First-principles data

evGW0@r2SCAN predicts that BaSrLaBiO6 (No. 8) (using the BaSrLaTaO6 cell parameters) has a calculated Eg of 4.28 eV.

non-SCC DFTB (tight binding) gives SiO2 (Cc) a volume per atom of 14.3 A^3/atom. When it is measured, the volume is 14.74 Å³/atom (diffraction).

PBEsol predicts that BaRu2Ge2 (Fddd) (+1.5% biaxial strain in the (010) plane) has a near-Fermi-level density of states (DOS, window half-width ≈ 0.2 eV) of 0.297 states/eV per atom, an E(ε) − E(0) of 4.824 meV/atom and a direction-averaged in-plane stress σip (positive for tension) of 2.438 GPa.

HSE12s gives Au6BBi2 (No. 225) a calculated Eg of 0.00 eV.